CoPt3 (Pm-3m), spins parallel by DFT-LDA => magnetic moment per atom 0.66 μ_B/atom; vs measured: Co0.25Pt0.75 (Pm-3m): saturation moment per atom = 0.61 μB
Li3AgSc8Ni4 (I4/mmm, no. 139) by DFT (r2SCAN) => density 4.107 g/cm^3, nearest-neighbor distance averaged over all atoms 2.789 Å, cell length a 6.382 Å, c-axis length 14.36 Å, ⟨d_NN⟩ (Ag site, 14-fold coordination) 3.176 Å
Pt2Co3 (P-3m1, no. 164) by BLYP => enthalpy of formation 0.28 eV per atom
TeBr (P-1) by GW (G0W0@PBE) => calculated E_gap 1.47 eV
MgCdPb2O4 (Pmm2) by r2SCAN+rVV10 => m_h* (harmonic average over directions) 0.829 m_0, median ħω of optical transitions 5.268 eV
W3VCrN5 (R3m, no. 160) by DFT (r2SCAN) (remark: not the ground state) => V/N 9.7 Å³ per atom
C2H2N4O12 (P21/c) by HSE06+D3(BJ) => calculated lowest direct bandgap 5.937 eV, m_h* (harmonic average over directions) 3.542 m_0
MgMoN2 (R-3m, no. 166) by DFT (r2SCAN) => incompressibility 245 GPa
Cd2SnO4 (cadmium stannate) (C2/m, no. 12) by DFT (r2SCAN) => average electron effective mass 0.19 m_0; vs measured: Cd2SnO4 (phase not stated): electron mass = 0.36 m_e (film, 7e+20 carriers per cm³, 298 K, degenerate n-type, sputtered, from real permittivity, optical Drude analysis)
SrPd2AsP3 (Imm2, no. 44), ε_biax = +1.6% in the (010) plane, all other strains zero by HSE12s => strain energy 6.956 meV per atom, ⟨σ_∥⟩ (tension positive) 3.288 GPa
V4ZrS10 (P-3m1), -2% biaxial strain in the (0001) plane by r2SCAN+rVV10 => ε_zz (z normal to the (0001) plane) 1.303 %
LaCoPtSi2 (P4/nmm, no. 129), constrained to the LaIrPtSi2 lattice by vdW-DF2 => magnetic moment per atom 0.11 μ_B/atom
perovskite rubidium calcium hydride, (001) plane strained biaxially by +1.6% by PET-OMat-S (machine-learned potential) => strain energy 1.649 meV per atom, ⟨σ_∥⟩ (tension positive) 0.849 GPa
YAlO3 (yttrium orthoaluminate) (Pnma, no. 62) by LMBJ => calculated E_gap 6.84 eV
β-tetrathiafulvalene (C6H4S4), P = 1 GPa by r2SCAN+D3(BJ) => maximum first-shell bond length around carbon 1.351 Å, ΔV/V -6.746 %
CoCu2 (P-3m1, no. 164) by PBEsol+SOC => magnetic moment per atom 0.49 μ_B/atom
Cu3AsTe4 (I-42m) by BEEF-vdW (remark: doubtful: it includes the strain energy of another functional's geometry) => enthalpy of formation -0.02 eV per atom
Cs3TeO4F (I4/mcm, no. 140) by SCAN => calculated E_gap 3.52 eV
AlGaS2Se (Cmc21), -1.6% biaxial strain in the (010) plane by vdW-DF-cx => m_h* (harmonic average over directions) 1.099 m_0
Au9CuNi2 (Cmmm, no. 65), constrained to the Au9CuAg2 lattice by hybrid DFT (HSE06) => calculated E_gap 0.00 eV
CuS2O7 (P-1, no. 2), P = 3 GPa by PBEsol+SOC => maximum spin magnetic moment on a single atom 0.668 μ_B, magnitude of the largest atomic orbital magnetic moment 0.084 μ_B
GeO (germanium monoxide) (Pmma, no. 51) by r2SCAN+D3(BJ) => electronic density of states near the Fermi level (within about 0.2 eV) 0.022 states/eV per atom
TaSe2 (tantalum diselenide) (R-3m, no. 166), ε_biax = +1.6% in the (0001) plane, all other strains zero by OFR2 => electronic density of states near the Fermi level (within about 0.2 eV) 0.613 states/eV per atom, average v_F 4.436 10⁵ m/s
La2FeO4 (I4/mmm, no. 139) by DFT (r2SCAN) => magnetic moment per atom 0.53 μ_B/atom
Li7Ni2 (P-31m, no. 162) by DFT (r2SCAN) => V/N 14.3 Å³ per atom
Y5Sn3N8 (R-3m) by PET-MAD-S 1.6 (machine-learned potential) => Hill-averaged shear modulus G_H 100.2 GPa, aggregate Young's modulus Y (VRH) 237.1 GPa, elastic stiffness coefficient c11 258.6 GPa, elastic stiffness coefficient c12 52.65 GPa, elastic stiffness coefficient c13 59.91 GPa, elastic stiffness coefficient c33 261.5 GPa
KRbMnF5 (Pmmm, no. 47) by CAM-B3LYP => maximum spin magnetic moment on a single atom 3.734 μ_B
CaPbSn2Te4 (Imma), Imma order with 62% unlike pairs by DFT (r2SCAN) => average electron effective mass 0.10 m_0
Pt2PdFe3 (P3m1, no. 156) by WC (remark: doubtful: it includes the strain energy of another functional's geometry) => enthalpy of formation -0.03 eV per atom
AgInTeS (I2_12_12_1, no. 24) by DFT (r2SCAN) => enthalpy of formation -0.45 eV per atom
TlTiSe2 (C2/c, no. 15) by DFT (PBEsol) => maximum spin magnetic moment on a single atom 0.787 μ_B
Y3AsS3 (Cm, no. 8), constrained to the In3AsS3 lattice by DFT (PBEsol) => average electron effective mass 1.75 m_0